Computed values

Pb3HgS2Se2 in R3m
functional: r2SCAN0
computed Eg: 2.1 eV

monoclinic HfO2 in No. 14, (001)-plane biaxial strain: -2.25%
functional: mBJ
computed direct band gap: 5.828 eV
experiment: unstrained HfO2 (monoclinic, P21/c): smallest direct gap 5.61 eV (powder, 300 K, diffuse reflectance)

SrAg2SeTe in P3m1, +1.5% biaxial strain in the (10-10) plane
functional: PET-OMAD-S (machine-learned potential)
E(ε) − E(0): 2.545 meV per atom
avg. in-plane stress (+ = tension): 1.047 GPa

TiPt2S3Se3 in No. 146
functional: r2SCAN+rVV10
cell volume per atom: 21 Å³/atom

Li4Zn3 in No. 191
functional: SCAN
density of states N(E) averaged over approximately EF ± 0.2 eV: 0.317 states/eV per atom

MnTiVO4 in No. 8, (010)-plane biaxial strain: +1.6%
functional: MACE-MPA-0 (machine-learned potential)
cell volume per atom: 12 Å³/atom

MoIr3Pt4 in No. 139
functional: PBEsol
computed Eg: 0.0 eV

Ta4SnC2As in No. 187, (0001)-plane biaxial strain: +1.6%
functional: HSE12s
computed Eg: 0.0 eV

TbInS2 in No. 166
functional: MACE-MPA-0 (machine-learned potential)
formation enthalpy: -1.4 eV per atom

Co2Ni3Si10 in No. 71
functional: revTPSS
remark: doubtful: it includes the strain energy of another functional's geometry
formation enthalpy: -0.5 eV per atom

CaBeSbH in No. 156
functional: PBEsol
mh* (harmonic average over directions): 0.553 m0
Hill-averaged shear modulus GH: 43.17 GPa
Hill-averaged Young's modulus: 103.1 GPa
C11: 138.1 GPa
C12: 32.89 GPa

C4I2F6Te in C2/c
functional: rVV10
cell volume per atom: 21 Å³/atom

Ca2VInAl2S8 in No. 111
functional: HSE06
magnetization M: 0.1 Bohr magnetons per atom

ZnGaAsS in No. 160, +1.6% (0001) biaxial strain, out-of-plane dimension fixed
functional: optB88-vdW
computed direct band gap: 0.651 eV

Fe3Ni7 in No. 12
functional: MEAM (force field)
Hill-averaged shear modulus GH: 88.21 GPa
Hill-averaged Young's modulus: 227.8 GPa
Hill-averaged Poisson ratio: 0.291
speed of sound (longitudinal, polycrystalline): 5.930 km/s
S-wave velocity of the polycrystalline material: 3.220 km/s
Debye temperature (elastic): 476.8 K

CSe2 in Pnma, at 4 GPa
functional: GLLB-SC
computed direct band gap: 2.252 eV

RuWO5 in No. 38, (100)-plane biaxial strain: +1.5%
functional: LAK
density of states N(E) averaged over approximately EF ± 0.2 eV: 0.227 states/eV per atom

Cs4Li3AgTi2Te8 in No. 5, (001)-plane biaxial strain: -1%
functional: mBJ
computed direct band gap: 1.755 eV

AlSb in No. 166, 6 GPa
functional: WC
density of states N(E) averaged over approximately EF ± 0.2 eV: 0.500 states/eV per atom
mean Fermi speed: 14.19 10⁵ m/s

Co2FeB2 in No. 127
functional: PBEsol
C13: 260.6 GPa
C33: 365.7 GPa
C44: 173.1 GPa
maximum local spin moment: 1.587 μB
MAE per atom (> 0 for easy axis): -0.023 meV per atom
MAE per unit volume (positive for easy-axis anisotropy): -0.451 MJ/m³

Cs2GeClBr3 in Immm, -2% biaxial strain in the (001) plane
functional: SCAN+rVV10
mh* (harmonic average over directions): 0.136 m0
E(ε) − E(0): 5.103 meV per atom
avg. in-plane stress (+ = tension): -1.153 GPa

IrAlO4 in No. 109, 2.5 GPa
functional: r²SCAN
volumetric strain: -0.945 %

W2GaC in No. 160, same cell size and shape as Nb2GaC
functional: r²SCAN
Debye temperature (elastic): 315.7 K

TaMnGe in No. 189
functional: LDA
density of states N(E) averaged over approximately EF ± 0.2 eV: 0.713 states/eV per atom
spin polarization near the Fermi level: 15.04 %
maximum local spin moment: 0.591 μB

CdHg2ZnTe4 in No. 160
functional: MACE-MPA-0 (machine-learned potential)
frequency of the lowest Γ-point optical mode (negative values denote imaginary frequencies): 20.25 cm-1

Zr2MnIr2NiAl2 in No. 115
functional: PET-OMat-S (machine-learned potential)
formation enthalpy: -0.7 eV per atom

IrRu in No. 141
functional: RPA@PBEsol
remark: doubtful: it includes the strain energy of another functional's geometry
formation enthalpy: 0.0 eV per atom

NaAuSe in No. 63
functional: PET-MAD-S 1.6 (machine-learned potential)
Hill-averaged shear modulus GH: 7.16 GPa
Hill-averaged Young's modulus: 19.17 GPa
Hill-averaged Poisson ratio: 0.339
speed of sound (longitudinal, polycrystalline): 2.123 km/s
S-wave velocity of the polycrystalline material: 1.047 km/s
Debye temperature (elastic): 119.2 K

Pr2O2Te in No. 164
functional: MS-B86bl
computed Eg: 0.0 eV
experiment: Pr2O2Te (I4/mmm): optical gap 2.6 eV (roughly, at an unstated temperature, from a diffuse-reflectance Tauc plot, on a powder)

MoCo2Ti in No. 119, 10 GPa
functional: r²SCAN
cell volume per atom: 12 Å³/atom

Pd2AuCuSn4 in No. 162
functional: PBEsol
density of states N(E) averaged over approximately EF ± 0.4 eV: 0.377 states/eV per atom
highest zone-center phonon frequency of the computed cell: 221.4 cm-1
relative energy vs. P-3m1 ordering: 9.985 meV per atom

CaV2O6 in No. 162
functional: PBEsol+U
computed Eg: 2.1 eV